Simulation summary

* AlScN2 (space group P3m1, No. 156): DFT-PBEsol computed band gap 0.5 eV
* AuCuSn8 (space group C222), +2% uniaxial strain along [100], other dimensions held: DFT-PBEsol mean distance to the nearest neighbour 2.786 Å, shortest distance from Au to its first shell of neighbours 2.869 Å, longest distance from Au to its first shell of neighbours 2.918 Å
* TaW3C2 (space group P63/mmc, No. 194): DFT-PBE density of states within about 0.4 eV of the Fermi level 0.657 states/eV per atom
* CdZnGe4O10 (space group Amm2), -0.8% biaxial strain in the (001) plane: DFT-PBEsol longest distance from Zn to its first shell of neighbours 2.289 Å, strain normal to the (001) plane 0.950 %
* zinc-blende niobium nitride: MS2 (remark: doubtful: it includes the strain energy of another functional's geometry) energy relative to the P63/mmc (form 1) structure 303.9 meV/atom
* ScGaY2N4 (space group P-42m, No. 111): PET-OMat-S (machine-learned potential) (remark: without LO-TO splitting) highest zone-center phonon frequency 592 cm⁻¹
* α-GeTe (space group R3m), +1.2% uniaxial strain along [0001]: PET-MAD-S 1.6 (machine-learned potential) volume 28 Å³ per atom [experiment: unstrained GeTe (Fm-3m): volume 27.16 Å³/atom (diffraction)]
* Pb2AlNbO6 (space group Amm2, No. 38): DFT-PBE (remark: doubtful: it includes the strain energy of another functional's geometry) formation energy -2.1 eV per atom
* RuNiSnSi (space group Pmn21), +2.4% biaxial strain in the (100) plane: DFT-PBE (remark: doubtful) energy relative to the unstrained cell 6.753 meV/atom
* Sn2Ge2SeSTe2 (space group Pm, No. 6), +3% biaxial strain in the (001) plane, other dimensions held: r2SCAN+rVV10 mean in-plane stress, positive in tension 1.985 GPa
* rock-salt gallium arsenide (space group Fm-3m, No. 225): r2SCAN+D3(BJ) density of states within about 0.2 eV of the Fermi level 0.522 states/eV per atom, mean Fermi velocity 9.258 10⁵ m/s, energy relative to the zinc blende structure 374.3 meV/atom
* wurtzite indium bismuthide: DFT-r2SCAN (remark: without LO-TO splitting) highest zone-center phonon frequency 147 cm⁻¹
* fcc gold, at 5 GPa: DFT-r2SCAN density of states within about 0.2 eV of the Fermi level 0.266 states/eV per atom, mean Fermi velocity 14.35 10⁵ m/s
* hexagonal WO3 (space group P6/mmm): DFT-r2SCAN transverse speed of sound in a polycrystal 4.366 km/s, elastic Debye temperature 585.3 K [experiment: WO3 (phase not stated): Debye temperature 380 K (1 to 55 K, calorimetric, heat capacity)]
* Bi2In2Se3TeS2, 2D slab: DFT-PBEsol (remark: doubtful) electron affinity 4.8 eV
* Ru4Ge3Si (space group R3, No. 146): PET-OMat-S (machine-learned potential) shear modulus (Hill average) 74.24 GPa, Young's modulus (Hill average) 194.6 GPa, elastic constant C11 288.3 GPa, elastic constant C12 122.2 GPa, elastic constant C13 101.5 GPa, elastic constant C33 316.7 GPa
* ZnMgFeH6 (space group F-43m, No. 216): DFT-HSE06 computed smallest direct gap 3.983 eV
* Sr2HfZrO6 (space group I4/m, No. 87): DFT-PBE volume 14 Å³ per atom
* indium nitride (InN) (space group P-6m2, No. 187): DFT-HSE06 computed band gap 0.0 eV [experiment: InN (phase not stated): band gap 0.7 eV (approximate, revised value)]
* SiSn (space group Fmmm, No. 69), -2.4% biaxial strain in the (010) plane: rSCAN (remark: without LO-TO splitting) highest zone-center phonon frequency 448 cm⁻¹
* β-Si3N4 (space group P63/m): DFT-PBE (remark: doubtful: it includes the strain energy of another functional's geometry) formation energy -1.2 eV per atom [experiment: formation enthalpy -828 kJ/mol, or -1.226 eV/atom (powder, 298.15 K, fluorine combustion calorimetry)]
* TiTaNbN3 (space group P3m1, No. 156), at 5 GPa: DFT-r2SCAN density of states within about 0.2 eV of the Fermi level 0.392 states/eV per atom
* Sr2TiPbO6 (space group Fm-3m): SevenNet-0 (machine-learned potential) lowest optical phonon at the zone centre (negative if imaginary) -159.1 cm⁻¹
* CoAuGeSi (space group Pmn21), -3.6% biaxial strain in the (010) plane: DFT-PBE computed band gap 0.0 eV
* TaNb3W4Mo4 (space group Cm, No. 8), +1.5% uniaxial strain along [100]: DFT-r2SCAN computed band gap 0.0 eV
* HfGeSi2O8 (space group Pm, No. 6): DFT-PBEsol formation energy -2.6 eV per atom
* Cd2STe (space group P-4m2, No. 115): DFT (LDA) computed band gap 0.3 eV
* BaSrP4O12 (space group P2/m, No. 10), +0.75% shear strain between [100] and [010]: DFT-PBEsol mean distance to the nearest neighbour 1.811 Å, shortest distance from Sr to its first shell of neighbours 2.532 Å, longest distance from Sr to its first shell of neighbours 2.556 Å
* Ca2AlNbO6 (space group P4/mmm, No. 123), on the lattice of Sr2AlNbO6: DFT-PBE computed band gap 1.2 eV
* Ti5Nb2C3N4 (space group R3m, No. 160), at 4 GPa: DFT-PBE lattice constant a 3.045 Å, lattice constant c 52.55 Å, density 6.105 g/cm³, mean distance to the nearest neighbour 2.143 Å, shortest distance from N to its first shell of neighbours 2.102 Å, longest distance from N to its first shell of neighbours 2.227 Å
* TiSnS4 (space group P-3m1): optB88-vdW lowest optical phonon at the zone centre (negative if imaginary) 19.25 cm⁻¹
* VSiC2 (space group Pm, No. 6): PET-OMat-S (machine-learned potential) lowest optical phonon at the zone centre (negative if imaginary) 89.68 cm⁻¹